Calculated properties

Rb2PdF6 (P-3m1); DFT (r2SCAN); E_form -2.3 eV/atom
copper tin oxide (Cu2SnO2) (C2/c); hybrid DFT (HSE06); computed direct gap E_g,dir 1.931 eV
Mn-Rh-Sn compound MnRh2Sn (I4/mmm); hybrid DFT (HSE06); average volume per atom 15 Å^3/atom; vs experiment: MnRh2Sn (Fm-3m): volume 15.20 Å³/atom (diffraction)
indium gallium aluminum nitride (InGaAl2N4) (P3m1); DFT (PBEsol); computed electronic band gap 1.1 eV
Ba-Pd-Cu-Ga compound BaPdCuGa (R3m); DFT (r2SCAN) (remark: doubtful); ħω_p,c 2.233 eV; ρ_0λ along c 39.26 10⁻¹⁶ Ω m²
platinum telluride (PtTe5) (Cmmm); rVV10; lowest q = 0 optical phonon frequency ν_opt (minus sign if imaginary) 20.88 cm^-1
Ga6AsSb5 (Pmm2); DFT (r2SCAN); average volume per atom 28 Å^3/atom
Sc4CO (P2/m); DFT (PBEsol); lowest q = 0 optical phonon frequency ν_opt (minus sign if imaginary) 168.2 cm^-1; electron-phonon interaction constant lambda 0.320; mean free path of electrons at room temperature 3.865 nm
SnGeAs2 (I-42d); PET-MAD-S 1.6 (machine-learned potential) (remark: doubtful: it relaxed to a cell whose proportions differ from the given one's by over 8%); average volume per atom 26 Å^3/atom
Ga5C3N (P63mc), on the lattice of Al5C3N; HISS; computed electronic band gap 1.9 eV
IrPt4 (I4/m), +2% uniaxial strain along [110], other dimensions held; DFT (r2SCAN) (remark: without LO-TO splitting); highest phonon wavenumber at q = 0 (without LO–TO splitting) 168 cm^-1
strontium beryllium phosphide (SrBe2P2) (P-3m1); MS2; E_form -0.8 eV/atom
iron gallium silicide (FeGaSi) (F-43m), cell parameters taken from FeGaGe; DFT (r2SCAN) (remark: doubtful: the cells may be in different spin or electronic states, so their differences needn't come from the stated change; without LO-TO splitting); highest phonon wavenumber at q = 0 (without LO–TO splitting) 295 cm^-1
τ-MnAl (P4/mmm), +0.5% uniaxial strain along [100]; HISS; density of states within about 0.2 eV of the Fermi energy 0.312 states/eV per atom; spin polarization ratio near the Fermi energy -7.29 %; largest local magnetic moment (spin contribution) 4.346 μ_B; vs experiment: unstrained MnAl (τ, P4/mmm): ordered moment 1.94 μB (for Mn)
Ge6SiC (R3m), +0.5% axial strain in the [0001] direction; MACE-MPA-0 (machine-learned potential); E_strain 0.177 meV atom⁻¹; uniaxial tensile stress (negative in compression) 0.557 GPa
ordered Al0.75Ga0.25O (C2); DFT (PBEsol); bulk modulus K 100 GPa
YSc3Ge4 (Cm); AM05; average volume per atom 20 Å^3/atom
Ag2GeTe2S (Cmc2_1); r²SCAN+SOC; average volume per atom 28 Å^3/atom
InSbTe2 (Cm); optB88-vdW; computed electronic band gap 0.0 eV
sodium mercury gallium sulfide (NaHg2GaS4) (I-42m); hybrid DFT (HSE06); computed electronic band gap 1.7 eV
Ba-Mg-Ag compound BaMgAg (P4/nmm); hybrid DFT (HSE06) (remark: without LO-TO splitting); highest phonon wavenumber at q = 0 (without LO–TO splitting) 190 cm^-1
YCuAl (C2/m); DFT (r2SCAN); density of states within about 0.2 eV of the Fermi energy 0.571 states/eV per atom; unscreened plasma energy averaged over polarisation directions 4.002 eV; directionally averaged resistivity–mean free path product 14.60 10⁻¹⁶ Ω m²
Ta-Ir compound TaIr (Cmcm); DFT (r2SCAN); calculated density 18.89 g/cm3; ⟨d_NN⟩ 2.616 Å; a-axis lattice constant 2.959 Å; lattice parameter b 10.10 Å; unit cell dimension c 4.392 Å; min. NN distance for Ir 2.616 Å
Ca-Al compound CaAl4 (I4/mmm); hybrid DFT (HSE06); computed electronic band gap 0.0 eV